hybrid DFT (HSE06) run on AlSn3C3N (Pm) finished: average volume per atom = 14.6 Å³ per atom
hybrid DFT (HSE06) run on CaPbHfZrO6 (Cm) finished: theoretical density = 7.556 g/cm³, average nearest-neighbor distance = 2.157 Å, cell length a = 9.912 Å, lattice parameter b = 5.798 Å, unit-cell parameter c = 5.756 Å, lattice parameter β (conventional cell) = 125.5 deg
DFT-PBEsol run on InAlP2 (P-4m2), (110) plane strained biaxially by +1.5% finished: calculated lowest direct bandgap = 1.484 eV; vs experimental value: In0.5Al0.5P (zincblende random alloy, F-43m): smallest direct gap 2.6 eV (film, low-temperature optical absorption)
HSE03 run on MgMnCo2 (P4/mmm), (001) plane strained biaxially by -1.5% (remark: doubtful: it relaxed to a cell whose proportions differ from the given one's by over 8%) finished: net magnetization = 1.90 Bohr magnetons per atom
DFT (LDA) run on CuAu-ordered CuAlSe2 finished: calculated bandgap energy = 1.04 eV; vs experimental value: CuAlSe2 (chalcopyrite, I-42d): band gap 2.7 eV (298 K)
DFT (LDA) run on Li2Tl2STe3 (C2), (001) plane strained biaxially by -0.5% finished: calculated lowest direct bandgap = 0.560 eV
DFT-PBEsol run on BaB2HfO6 (R-3), [11-20] axis strained uniaxially by +2% finished: total energy per atom referenced to zero strain = 2.758 meV per atom, axial stress under uniaxial loading (tensile positive) = 3.507 GPa
DFT (r2SCAN) run on SrMg2PAs (I4mm) finished: theoretical density = 3.422 g/cm³, average nearest-neighbor distance = 2.762 Å, cell length a = 4.200 Å, unit-cell parameter c = 13.32 Å, average Mg-site bond length (4 nearest neighbors) = 2.609 Å
MACE-MPA-0 (machine-learned potential) run on CuAlO2 (Pna21) finished: E_form = -2.02 eV per atom
DFT (LDA) run on CH2N4 (P1) finished: average volume per atom = 9.5 Å³ per atom
PET-MAD-S 1.6 (machine-learned potential) run on Ag2Pt5 (I4/mmm), fixed Ag2Ru5 cell (remark: without LO-TO splitting) finished: highest Γ-point phonon frequency = 221 cm^-1
PET-OMAD-S (machine-learned potential) run on VIr2Rh (P4/mmm) finished: single-crystal elastic constant C44 = 240.7 GPa, Voigt-Reuss-Hill Poisson ratio ν_VRH = 0.230, vL (polycrystal) = 5.836 km/s, aggregate shear-wave velocity VS = 3.455 km/s, Debye temperature from elastic constants = 478.4 K
hybrid DFT (HSE06) run on Ba4Zn4SiGePb2 (Imm2) finished: D(E) averaged from about 0.4 eV below to about 0.4 eV above EF = 0.269 states/eV per atom, formation energy referenced to the P-6m2 phases of Ba2Zn2SiPb and Ba2Zn2GePb = -0.159 meV per atom
MACE-MPA-0+D3(BJ) (machine-learned potential) run on CuCrO2 (Cmcm), under an applied pressure of 3 GPa (remark: doubtful: it relaxed to a cell whose proportions differ from the given one's by over 8%) finished: Γ-point frequency of the computational cell's topmost phonon branch = 667.3 cm^-1
hybrid DFT (HSE06) run on CuBiOTe (P4/nmm), [100] axis strained by +1.5%, remaining dimensions unchanged (remark: doubtful) finished: calculated bandgap energy = 0.43 eV; vs experimental value: unstrained CuBiOTe (P4/nmm): band gap 0.4 eV (optical measurement)
DFT-PBEsol run on Cu2SnO3 (Imm2) finished: E_form = -0.77 eV per atom
DFT-PBEsol run on In2Al3As2Sb3 (R3m), on the lattice of In2Ga3As2Sb3 (remark: without LO-TO splitting) finished: highest Γ-point phonon frequency = 350 cm^-1
PET-MAD-S 1.6 (machine-learned potential) run on MgZnO2 (P-6m2) finished: average volume per atom = 11.1 Å³ per atom
WC run on NaAg2InCl6 (R3) (remark: doubtful) finished: hole conductivity effective mass (directional harmonic mean) = 2.153 mₑ
hybrid DFT (HSE06) run on SrNiAuAg (R3m) finished: calculated bandgap energy = 0.00 eV
DFT (r2SCAN) run on Sr3AsBr3 (Pm-3m) finished: cell length a = 6.257 Å, theoretical density = 3.915 g/cm³, average nearest-neighbor distance = 3.128 Å
hybrid DFT (HSE06) run on MoCr7 (I4/mmm), (001) plane strained biaxially by -1% finished: D(E) averaged from about 0.2 eV below to about 0.2 eV above EF = 0.361 states/eV per atom, total energy per atom referenced to zero strain = 4.979 meV per atom, average of the two in-plane principal stresses (tension taken as positive) = -6.761 GPa
DFT (LDA) run on ZnSc2GeN4 (Pm) finished: average volume per atom = 12.5 Å³ per atom
SevenNet-l3i5 (machine-learned potential) run on Na2H2SSe (Pm) (remark: doubtful: it relaxed to a cell whose proportions differ from the given one's by over 8%; without LO-TO splitting) finished: highest Γ-point phonon frequency = 2552 cm^-1